Computed values

According to DFT (r2SCAN), MoNi4 (space group I4/m, tetragonal) (remark: without LO-TO splitting) has a highest phonon wavenumber at q = 0 (without LO–TO splitting) of 261 cm⁻¹.
At the vdW-DF3-opt1 level, CsBeAs (space group P4/nmm, tetragonal) (remark: without LO-TO splitting) shows a highest phonon wavenumber at q = 0 (without LO–TO splitting) of 494 cm⁻¹.
According to DFT (r2SCAN), Ag2MnSnSe4 (space group I-42m, tetragonal) (remark: without LO-TO splitting) has a highest phonon wavenumber at q = 0 (without LO–TO splitting) of 223 cm⁻¹.
According to DFT (r2SCAN), half-Heusler NbRhSn (remark: without LO-TO splitting) has a highest phonon wavenumber at q = 0 (without LO–TO splitting) of 222 cm⁻¹.
At the DFT-PBEsol level, Ba2H3Br (space group P-3m1) (on the lattice of Ba2H3I) (remark: without LO-TO splitting) shows a highest phonon wavenumber at q = 0 (without LO–TO splitting) of 860 cm⁻¹.
According to hybrid DFT (HSE06), Nb3Ir (space group Pm-3n, cubic) ((001) plane strained biaxially by +1%) (remark: without LO-TO splitting) has a highest phonon wavenumber at q = 0 (without LO–TO splitting) of 329 cm⁻¹.
According to PET-MAD-S 1.6 (machine-learned potential), Ag2Cu3Al2 (space group C2/m, monoclinic) (uniaxial [001] strain of -2%) (remark: without LO-TO splitting) has a highest phonon wavenumber at q = 0 (without LO–TO splitting) of 290 cm⁻¹.
According to DFT (r2SCAN), La5YAu4Ga2 (space group I4mm, tetragonal) (remark: without LO-TO splitting) has a highest phonon wavenumber at q = 0 (without LO–TO splitting) of 156 cm⁻¹.
At the DFT (r2SCAN) level, tetragonal zircon BiVO4 (space group I41/amd) (-1.6% biaxial strain in the (001) plane) (remark: without LO-TO splitting) shows a highest phonon wavenumber at q = 0 (without LO–TO splitting) of 892 cm⁻¹. In the lab, unstrained BiVO4 (I41/amd) shows a highest zone-centre phonon of 858 cm⁻¹ (Raman).
According to SevenNet-0 (machine-learned potential), TiHfAu (space group P4/nmm, tetragonal) (remark: doubtful: it relaxed to a cell whose proportions differ from the given one's by over 8%; without LO-TO splitting) has a highest phonon wavenumber at q = 0 (without LO–TO splitting) of 182 cm⁻¹.
According to DFT (LDA), SiC (space group Amm2, orthorhombic) (remark: without LO-TO splitting) has a highest phonon wavenumber at q = 0 (without LO–TO splitting) of 764 cm⁻¹. When SiC (3C (zinc blende), F-43m) is measured, the highest zone-centre phonon is 797.5 cm⁻¹ (292 K, FTIR reflectance).
According to HISS, NiAgIn4 (space group P4/mmm) (at 3 GPa) (remark: without LO-TO splitting) has a highest phonon wavenumber at q = 0 (without LO–TO splitting) of 203 cm⁻¹.
According to DFT (r2SCAN), Cu2CdTiS4 (space group I-42m, tetragonal) (remark: without LO-TO splitting) has a highest phonon wavenumber at q = 0 (without LO–TO splitting) of 411 cm⁻¹.
At the SevenNet-0 (machine-learned potential) level, Cu5Ge (space group Cmmm, orthorhombic) (lattice parameters set to Cu5Si values) (remark: without LO-TO splitting) shows a highest phonon wavenumber at q = 0 (without LO–TO splitting) of 227 cm⁻¹.
According to PET-OMat-S (machine-learned potential), ordered Cd0.75Hg0.25Se (space group R3m, rhombohedral) (remark: without LO-TO splitting) has a highest phonon wavenumber at q = 0 (without LO–TO splitting) of 181 cm⁻¹.
At the r²SCAN+D3(BJ) level, Sc3In2GaN6 (space group P3m1, trigonal) (remark: without LO-TO splitting) shows a highest phonon wavenumber at q = 0 (without LO–TO splitting) of 688 cm⁻¹.
At the MACE-MPA-0+D3(BJ) (machine-learned potential) level, LiThNSe (space group R-3m, rhombohedral) (remark: without LO-TO splitting) shows a highest phonon wavenumber at q = 0 (without LO–TO splitting) of 553 cm⁻¹.
At the PET-OMAD-S (machine-learned potential) level, NaIn3P2S2 (space group P-4m2, tetragonal) (remark: without LO-TO splitting) shows a highest phonon wavenumber at q = 0 (without LO–TO splitting) of 332 cm⁻¹.
According to DFT (r2SCAN), Sn4CdS3Se2 (space group I4mm, tetragonal) (remark: without LO-TO splitting) has a highest phonon wavenumber at q = 0 (without LO–TO splitting) of 244 cm⁻¹.
At the DFT-PBEsol level, Hg2Cu3S5 (space group R3m, rhombohedral) (remark: without LO-TO splitting) shows a highest phonon wavenumber at q = 0 (without LO–TO splitting) of 324 cm⁻¹.
According to BEEF-vdW, LuTaSe4 (space group P2/c) (remark: without LO-TO splitting) has a highest phonon wavenumber at q = 0 (without LO–TO splitting) of 254 cm⁻¹.
At the PET-OMAD-S+D3(BJ) (machine-learned potential) level, 2H-WSe2 (space group P63/mmc) (+3% shear strain between [11-20] and [0001]) (remark: without LO-TO splitting) shows a highest phonon wavenumber at q = 0 (without LO–TO splitting) of 313 cm⁻¹. As measured, unstrained WSe2 (P63/mmc) has a highest zone-centre phonon of 310 cm⁻¹ (resonant Raman scattering).
At the MACE-MPA-0 (machine-learned potential) level, Ge5SSe2Te2 (space group R3m, rhombohedral) (remark: without LO-TO splitting) shows a highest phonon wavenumber at q = 0 (without LO–TO splitting) of 198 cm⁻¹.
At the DFT (r2SCAN) level, RbIrF6 (space group R-3m, rhombohedral) (lattice parameters set to KIrF6 values) (remark: without LO-TO splitting) shows a highest phonon wavenumber at q = 0 (without LO–TO splitting) of 674 cm⁻¹.
At the r²SCAN+D3(BJ) level, In3Ga5Se5S3 (space group P3m1, trigonal) (pressurized to 2 GPa) (remark: without LO-TO splitting) shows a highest phonon wavenumber at q = 0 (without LO–TO splitting) of 331 cm⁻¹.
At the hybrid DFT (HSE06) level, NiAs-type NbS (space group P63/mmc, hexagonal) (under uniaxial strain of +2% in the [1-100] direction, other dimensions fixed) (remark: without LO-TO splitting) shows a highest phonon wavenumber at q = 0 (without LO–TO splitting) of 383 cm⁻¹.
At the DFT-PBEsol level, NbIr3 (space group Pm-3m, cubic) (uniaxial [110] strain of +3%) (remark: without LO-TO splitting) shows a highest phonon wavenumber at q = 0 (without LO–TO splitting) of 177 cm⁻¹.
At the rVV10 level, ZrAuCl6 (space group P-1, triclinic) (-3% biaxial strain parallel to (010), zero out-of-plane strain) (remark: without LO-TO splitting) shows a highest phonon wavenumber at q = 0 (without LO–TO splitting) of 338 cm⁻¹.
At the hybrid DFT (HSE06) level, SrYLiSe3 (space group Cmcm, orthorhombic) (remark: without LO-TO splitting) shows a highest phonon wavenumber at q = 0 (without LO–TO splitting) of 411 cm⁻¹.
At the DFT (r2SCAN) level, In4BAs5 (space group Imm2) (remark: without LO-TO splitting) shows a highest phonon wavenumber at q = 0 (without LO–TO splitting) of 590 cm⁻¹.
At the DFT-PBEsol level, Cr3Ge (space group Pm-3n) (-4.5% biaxial strain in the (111) plane) (remark: without LO-TO splitting) shows a highest phonon wavenumber at q = 0 (without LO–TO splitting) of 371 cm⁻¹.
According to DFT-PBEsol, Li2PtO3 (space group C2/m) (+2.25% uniaxial strain along [100]) (remark: without LO-TO splitting) has a highest phonon wavenumber at q = 0 (without LO–TO splitting) of 593 cm⁻¹.